DFT results

We ran Boltzmann equation in r2SCAN on monoclinic magnesium tetraphosphide (P2<sub>1</sub>/c) and found that its proportion of κ<sub>L</sub> due to wave-like phonon tunnelling at 300 K (Boltzmann equation, r2SCAN) is 2.36 %, its lattice thermal conductivity anisotropy ratio κ<sub>max</sub>/κ<sub>min</sub> at 300 K (BTE, r2SCAN) is 1.52, its lattice contribution to the thermal conductivity along the least conducting axis at 300 K, calculated by solving the BTE with the r²SCAN functional is 6.02 W m-1 K-1, its average phonon linewidth-to-frequency ratio at 300 K from the Boltzmann transport equation with r2SCAN is 1.06 % and its isotropic average of the lattice thermal conductivity at 300 K at the r2SCAN level is 7.66 W m-1 K-1.
When tetragonal Al1 Cu1 Mg2 S4 (I-42m) is calculated with r2SCAN, the phonon thermal conductivity κ<sub>ph</sub> in the direction where it is highest, from the Boltzmann equation with r2SCAN at 300 K is 6.19 W m-1 K-1.
We ran r2SCAN on tetragonal In5 Zr4 (I4/mmm) and found that its net magnetic moment μ is 0.00 μB/atom.
We ran r2SCAN+rVV10 on calcite-type indium orthoborate and found that its atomic volume is 10.4 Å^3/atom. Measurements on it find a volume of 10.36 Å³/atom (296 K, diffraction).